formula & symmetry & case & functional & remark & result & experiment \\
\hline
MgV2O4 & I41/amd & at 10 GPa & r2SCAN meta-GGA & - & volumetric strain -4.716 % & - \\
NiAl$_{2}$B$_{2}$ (nickel aluminum boride) & P4/mbm, #127 & - & DFT (PBEsol) & - & atomic volume 9.6 Å³/atom & - \\
Pb2SnZrO6 & P4/mmm & - & r2SCAN meta-GGA & - & atomic volume 14.0 Å³/atom & - \\
Pb$_{5}$Se$_{2}$S$_{2}$Te & Immm, #71 & - & r2SCAN meta-GGA & - & enthalpy of formation -0.61 eV/atom & - \\
C$_{4}$H$_{10}$ & P2$_{1}$/c, #14 & -2.4% biaxial strain in the (001) plane & rVV10 & doubtful: two programs disagree under rVV10 & effective mass of electrons 1.99 m0 & - \\
Sn3GeSi10 & R3m & - & r2SCAN meta-GGA & - & unit-cell edge length a 4.028 Å; c lattice constant 69.26 Å; theoretical density 3.633 g/cm3; average nearest-neighbor distance 2.400 Å & - \\
C16H6Cl2N4 & P21/c & at 2 GPa & rVV10 & without LO-TO splitting & highest-frequency Γ mode without LO–TO splitting 3137 cm⁻¹ & - \\
La$_{2}$Sc$_{3}$GaN$_{6}$ (lanthanum scandium gallium nitride) & Pm, #6 & - & DFT (PBEsol) & - & enthalpy of formation -1.37 eV/atom & - \\
C$_{8}$H$_{6}$N$_{2}$O$_{2}$Se$_{4}$ & P-1, #2 & - & N12-SX & - & computed electronic band gap 1.31 eV & - \\
AuCd$_{2}$GaS$_{4}$ (gold cadmium gallium sulfide) & I-42m, #121 & - & SCAN+rVV10 & - & computed min. direct gap 0.619 eV & - \\
Pd-Hg compound Pd$_{7}$Hg & Fm-3m, #225 & - & PET-MAD-S 1.6 (machine-learned potential) & - & atomic volume 15.5 Å³/atom & - \\
RbNa2Cu3P2 & R-3m & - & DFT (PBEsol) & - & lowest zone-centre optic mode frequency (negative when imaginary) 91.38 cm⁻¹ & - \\
CsRbH$_{2}$Cl$_{4}$ & I422, #97 & at 0.5 GPa & HSE06 hybrid DFT & doubtful & direction-averaged hole mass m$_{h}$ (harmonic mean) 1.577 m0 & - \\
cubic silver(I) phosphate & - & +0.8% uniaxial strain along [001] & sX-LDA & - & E$_{onset}$ (α = 10 μm⁻¹) 4.947 eV; reflectance at 589 nm 10.19 %; optical constant n at 589 nm 1.937; optical extinction coefficient at a wavelength of 589 nm 0.022; optical constant n at 193 nm 2.328; optical extinction coefficient at a wavelength of 193 nm 0.487 & unstrained Ag3PO4 (P-43n): refractive index = 1.975 (powder, at 589 nm, grain immersion in index oils) \\
hcp metallic lithium & - & - & HSE06 hybrid DFT & - & electronic density of states near the Fermi level (within about 0.2 eV) 0.407 states/eV per atom; average Fermi velocity 9.653 10⁵ m/s; energy relative to the body-centred cubic (bcc) structure -6.00 meV atom⁻¹ & - \\
NaMgSb (sodium magnesium antimonide) & P4/nmm, #129 & +2% uniaxial strain along [110], other dimensions held & DFT (PBEsol) & - & average nearest-neighbor distance 2.991 Å; d$_{min}$(Na–first shell) 3.177 Å; longest Na–X distance (X = first-shell neighbor) 3.978 Å & - \\